Calculations on BaAu3Ga2 (space group P6/mmm) with r²SCAN yield a formation energy per atom of -0.50 eV per atom.
Calculations on ordered Ga0.25Al0.75Sb0.75As0.25 (space group Pmm2) with PET-MAD-S 1.6 (machine-learned potential) yield a formation energy per atom of -0.30 eV per atom.
With PET-OMat-S (machine-learned potential), we obtain for In3Al4P6As (space group R3m) a formation energy per atom of -0.42 eV per atom.
Calculations on TiMoAuAl (space group Pmmm) with vdW-DF3-opt1 (remark: doubtful: it includes the strain energy of another functional's geometry) yield a formation energy per atom of -0.40 eV per atom.
With HSE, we obtain for Fe2AlSi2 (space group P-3m1) a formation energy per atom of 0.24 eV per atom.
Calculations on Pd2Te2IBr3 (space group Pm) with r²SCAN (remark: doubtful: it includes the strain energy of another functional's geometry) yield a formation energy per atom of -0.49 eV per atom.
With r²SCAN-L, we obtain for TaV2 Laves phase (space group Fd-3m) a formation energy per atom of -0.12 eV per atom.
Calculations on NaCaLaBr6 (space group P3) with MACE-MPA-0 (machine-learned potential) yield a formation energy per atom of -2.05 eV per atom.
With HSE, we obtain for Mg2PtAuGa (space group C2/c) a formation energy per atom of -0.68 eV per atom.
With PET-OMat-S (machine-learned potential), we obtain for MgScCu4 (space group F-43m) a formation energy per atom of -0.23 eV per atom.
With PET-OMAD-S (machine-learned potential), we obtain for TaMo2AlB8 (space group P6/mmm) a formation energy per atom of -0.37 eV per atom.
Calculations on ZrRhAl5 (space group P4/mmm) with GGA-PBEsol yield a formation energy per atom of -0.63 eV per atom.
With BLYP, we obtain for Ag2ZnSiTe4 (space group I-42m) (remark: doubtful: it includes the strain energy of another functional's geometry) a formation energy per atom of -0.13 eV per atom.
Calculations on K4GaI5 (space group I4) with SG4 (remark: doubtful: it includes the strain energy of another functional's geometry) yield a formation energy per atom of -1.27 eV per atom.
With GGA-PBEsol, we obtain for HfAuCu4 (space group F-43m) a formation energy per atom of -0.29 eV per atom.
Calculations on Pb4ZnS2Te3 (space group R3m) with GGA-PBEsol yield a formation energy per atom of -0.24 eV per atom.
Calculations on Ca2Zn3Se5 (space group R3m) with r²SCAN yield a formation energy per atom of -1.23 eV per atom.
Calculations on Cs3AgTe (space group P63/m) with r²SCAN yield a formation energy per atom of -0.71 eV per atom.
Calculations on TiTa7 (space group P4/mmm) with SevenNet-l3i5 (machine-learned potential) yield a formation energy per atom of 0.03 eV per atom.
Calculations on TaPt (space group P4/mmm) with r²SCAN yield a formation energy per atom of -0.69 eV per atom.
Calculations on WRu2Cu (space group Fm-3m) with RPA@r²SCAN yield a formation energy per atom of 0.10 eV per atom.
Measurements on YAl3 (P63/mmc) find a formation enthalpy of -186 kJ/mol (give or take 0.019, at 298 K, by high-temperature Calvet calorimetry). With mBEEF, we obtain for D019 YAl3 a formation energy per atom of -0.47 eV per atom.
With GGA-PBEsol, we obtain for InAsS (space group P21/m) a formation energy per atom of -0.35 eV per atom.
Calculations on Sr2AlNbO6 (space group P4/mmm) with LDA (remark: doubtful: it includes the strain energy of another functional's geometry) yield a formation energy per atom of -3.58 eV per atom.
With r²SCAN, we obtain for CGe7 (space group Pmm2) a formation energy per atom of 0.27 eV per atom.
Calculations on Hf2Ru (space group P-3m1) with optB88-vdW yield a formation energy per atom of -0.35 eV per atom.
As measured, GaP (F-43m) has a formation enthalpy of -100.4 kJ/mol, or -0.5203 eV/atom (zincblende, 298.15 K). With GGA-PBEsol, we obtain for zinc-blende GaP (space group F-43m) a formation energy per atom of -0.41 eV per atom.
Calculations on Ti4C2GeZn (space group P-6m2) with WC (remark: doubtful: it includes the strain energy of another functional's geometry) yield a formation energy per atom of -0.76 eV per atom.
Calculations on RbKPdBrCl3 (space group Pm) with MS2 (remark: doubtful: it includes the strain energy of another functional's geometry) yield a formation energy per atom of -1.46 eV per atom.
Calculations on ordered Sr1.5Ca0.5NF (space group R-3m) with HSE yield a formation energy per atom of -1.91 eV per atom.
With r²SCAN+SOC, we obtain for Ti2GeSi3 (space group Cm) a formation energy per atom of -0.30 eV per atom.
With GGA-PBEsol, we obtain for BaIrGe3 (space group I4mm) a formation energy per atom of -0.58 eV per atom.